Simulation summary

compound, symmetry, case, method, result, experiment
tetragonal PrNi₂Sn₂, I4/mmm, -, DFT (r2SCAN), formation energy -0.50 eV atom⁻¹, -
orthorhombic Hf₃AlN, Cmcm, -, r2SCAN+rVV10, bulk modulus K 166 GPa, Hf3AlN (phase not stated): bulk modulus = 149 GPa (ceramic)
VSCl, C2/m, -, r2SCAN+rVV10, bulk modulus K 35 GPa, -
monoclinic Cu₂ZnSiTe₂S₂, C2, -, DFT (r2SCAN), formation energy -0.41 eV atom⁻¹, -
monoclinic Y₂FeCrO₆, P2₁/c, -, "HSE06, on the structure from r2SCAN+U, of the electrons alone, at long wavelengths", HSE06 refractive index 2.193; HSE06-calculated refractive-index anisotropy Δn 0.047, -
Ir3Zn, P63/mmc, -, DFT (r2SCAN), ρ 18.92 g/cm^3; decomposition energy (negative if stable) 191 meV/atom; cohesive energy per atom 5.64 eV atom⁻¹; D(EF) 1.36 per eV per atom, -
orthorhombic La₄CoSn₈, Pmm2, -, DFT (r2SCAN), bulk modulus K 55 GPa, -
orthorhombic Y₅Al₂O₂, Imma, -, DFT (PBEsol), shear elastic modulus 34 GPa; Young's modulus 88 GPa, -
hexagonal MoTe₂, P6₃/mmc, -, HSE06+D3, formation energy -0.34 eV atom⁻¹, "MoTe2 (P21/m): formation enthalpy = -0.2902 eV/atom (powder, 298.15 K, quoted from O'Hare and Hope)"
orthorhombic ScBC, Cmcm, (111) slab, DFT (r2SCAN), work function Φ 3.61 eV, -
Mg3N2, Ia-3, -, Boltzmann equation in r2SCAN, fraction of the phonon thermal conductivity carried by interband tunneling at 300 K (r2SCAN BTE) 7.22 %; ratio of largest to smallest principal lattice thermal conductivity at 300 K from the phonon Boltzmann equation at the r²SCAN level 1.00; r2SCAN phonon thermal conductivity κph in the direction of poorest heat conduction at 300 K 14.5 W/(m·K); r2SCAN BTE mode-averaged phonon linewidth normalized by frequency at 300 K 1.07 %; average lattice thermal conductivity at 300 K from the Boltzmann transport equation with r2SCAN 14.47 W/(m·K), -
hexagonal Ti₁₀Ge₃As₃, P6̄2m, -, DFT (r2SCAN), ρ 6.01 g/cm^3; decomposition energy (negative if stable) 14 meV/atom; cohesive energy per atom 5.06 eV atom⁻¹; D(EF) 0.68 per eV per atom, -